## PbZn6Nd2Ge2 (space group Amm2)
DFT-r2SCAN results
crystallographic density D_x: 7.91 g/cm^3
formation energy ΔE_cp relative to the most competing phases: 83 meV/atom
electronic density of states at the Fermi level N(E_F): 0.16 per eV per atom

## zinc diarsenide (space group P41212)
r2SCAN+rVV10 results
incompressibility: 64 GPa
experimental value: ZnAs2 (P21/c): bulk modulus = 56 GPa

## NaPbMgInSe4 (space group Imma)
DFT-r2SCAN results
crystallographic density D_x: 5.83 g/cm^3
formation energy ΔE_cp relative to the most competing phases: 46 meV/atom
energy of cohesion: 3.26 eV per atom

## HgCd2Te2Se (space group Cmc21), (010) surface
r2SCAN+rVV10 results
E_surf: 0.30 J/m²

## Li2MgSc4Ge2Si6O24 (space group P-1)
PBE0 results
formation energy: -2.89 eV per atom

## MgTm5CaS8 (space group Cmc21)
r2SCAN, for the best-conducting or the mean polarisation results
lowest plasmon excitation energy (polarization-averaged or polarized along the best-conducting direction): 1.94 eV

## BiTa3 (space group Pm-3n)
r2SCAN+rVV10 results
crystallographic density D_x: 16.51 g/cm^3
formation energy ΔE_cp relative to the most competing phases: 182 meV/atom
energy of cohesion: 6.65 eV per atom
electronic density of states at the Fermi level N(E_F): 0.30 per eV per atom

## In2Se3 (space group Pna21)
r2SCAN+rVV10 results
V/N: 26.1 Å³ per atom
experimental value: In2Se3 (R-3m): volume = 27.85 Å³/atom (diffraction)

## ordered Sn0.75Ge0.25 (space group Pmn21), temperature: 300, bands: hse06
Boltzmann transport with scattering in proportion to the density of states (r2SCAN's bands fitted to HSE06's, with spin-orbit coupling) results
Seebeck coefficient α (no doping, 300 K, 1/τ ∝ DOS): -74 μV K⁻¹

## RuLa3ON4 (space group P4/mbm)
r2SCAN+rVV10 results
crystallographic density D_x: 7.20 g/cm^3
formation energy ΔE_cp relative to the most competing phases: 265 meV/atom
energy of cohesion: 5.94 eV per atom
electronic density of states at the Fermi level N(E_F): 0.43 per eV per atom

## Sc6AsSe5 (space group C2/m)
isotropic Eliashberg theory in r2SCAN results
isotropic Eliashberg T_c: 0.4 K

## Zr4ScC4O (space group R3m)
DFT-r2SCAN results
theoretical band gap: 0.00 eV

## SnBe2GeP4 (space group I-4)
DFT-HSE06 results
formation energy: -0.31 eV per atom

## TiZr2Lu5N8 (space group C2/m), wavelength: 555, thickness: 200
DFT-PBEsol results
a*: -10
b* (yellowness/blueness): -5
chroma: 11
flat-surface absorptance averaged over the solar spectrum: 50 %
luminous transmittance in daylight (200 nm film): 2 %
hyperbolic window width ΔE: 0.00 eV

## TmCuO2 (space group R-3m), temperature: 300
r2SCAN+U results
phonon thermal conductivity in the c direction at 300 K from the BTE with r2SCAN+U force constants: 26.42 W m-1 K-1

## SnCs5As2P (space group P21/c)
r2SCAN+rVV10 results
formation energy: -0.57 eV per atom